Within DFT (PBEsol), NdNiSiN (space group P4/nmm, No. 129) is found to have a bulk modulus of 158 GPa. Within r2SCAN+D4, La$_{4}$Rh$_{2}$Br$_{3}$ (space group P$\bar{3}$m1, No. 164) is found to have a bulk modulus of 30 GPa. Os$_{3}$Ge$_{7}$ (space group Im$\bar{3}$m, No. 229) was studied in DFT (r2SCAN), where its bulk modulus equals 162 GPa. Within DFT (r2SCAN), Sc$_{2}$NiGaSi$_{5}$ (space group Amm2, No. 38) is found to have a bulk modulus of 103 GPa. Within r2SCAN+rVV10, LiSnP (space group R$\bar{3}$m, No. 166) is found to have a bulk modulus of 48 GPa. ordered Hg$_{0.5}$Cd$_{0.5}$Te (space group R3m, No. 160) was studied in r2SCAN+rVV10, where its bulk modulus equals 43 GPa. Ni$_{5}$Al$_{6}$ (space group Immm, No. 71) was studied in DFT (r2SCAN), where its bulk modulus equals 158 GPa. Ba7Al13 (space group P-3m1) was studied in DFT (r2SCAN), where its bulk modulus equals 39 GPa. Within DFT (r2SCAN), LaCuAl3 (space group I4mm) is found to have a bulk modulus of 86 GPa. Zn(SCN)$_{2}$ (space group C2/m, No. 12) was studied in DFT (r2SCAN), where its bulk modulus equals 18 GPa. Within DFT (r2SCAN), BiSc$_{4}$Te$_{3}$ (space group P6$_{3}$/mmc, No. 194) is found to have a bulk modulus of 66 GPa. Within DFT (r2SCAN), CaNi$_{2}$Cu$_{3}$ (space group Cmmm, No. 65) is found to have a bulk modulus of 121 GPa. Within DFT (r2SCAN), orthorhombic ErVO$_{3}$ is found to have a bulk modulus of 206 GPa. Within DFT (r2SCAN), Sr3Sb4O12 (space group Im-3m) is found to have a bulk modulus of 156 GPa. Within DFT (r2SCAN), Y4Mg3Sn (space group Im-3m) is found to have a bulk modulus of 52 GPa. LaVGe$_{3}$ (space group P6$_{3}$/mmc, No. 194) was studied in r2SCAN+rVV10, where its bulk modulus equals 94 GPa. Within r2SCAN+rVV10, KNb$_{5}$Te$_{8}$ (space group C2/m, No. 12) is found to have a bulk modulus of 58 GPa. Within r2SCAN+rVV10, CuSiAsS (space group R3m, No. 160) is found to have a bulk modulus of 88 GPa. Cd3Te2Se (space group Imm2) was studied in r2SCAN+rVV10, where its bulk modulus equals 46 GPa. beta-AgGaO$_{2}$ was studied in r2SCAN+rVV10, where its bulk modulus equals 93 GPa. Measurements on AgGaO2 (3-layer polytype, R-3m) find a bulk modulus of 169 GPa (powder, synchrotron XRD to 9.7 GPa). TiVPbC (space group P$\bar{3}$m1, No. 164) was studied in DFT (PBEsol), where its bulk modulus equals 135 GPa. Ga3VO7 (space group R3m) was studied in DFT (r2SCAN), where its bulk modulus equals 153 GPa. TiGe$_{2}$O$_{6}$ (space group P4$_{2}$/mnm, No. 136) was studied in r2SCAN+U, where its bulk modulus equals 245 GPa. HgCdTeS (space group R3m) was studied in r2SCAN+rVV10, where its bulk modulus equals 50 GPa. Within DFT (r2SCAN), LaRhCd$_{3}$ (space group P2$_{1}$/m, No. 11) is found to have a bulk modulus of 66 GPa. Within r2SCAN+rVV10, YRh (space group Cmcm, No. 63) is found to have a bulk modulus of 104 GPa. Within DFT (r2SCAN), kotoite (Mg$_{3}$(BO$_{3}$)$_{2}$) is found to have a bulk modulus of 136 GPa. Within r2SCAN+rVV10, CuBeGaSe$_{3}$ (space group Cm, No. 8) is found to have a bulk modulus of 75 GPa. Mg$_{3}$Fe$_{4}$V$_{6}$O$_{24}$ (space group P$\bar{1}$, No. 2) was studied in r2SCAN+U, where its bulk modulus equals 97 GPa. half-Heusler TiNiSb was studied in r2SCAN+rVV10, where its bulk modulus equals 138 GPa.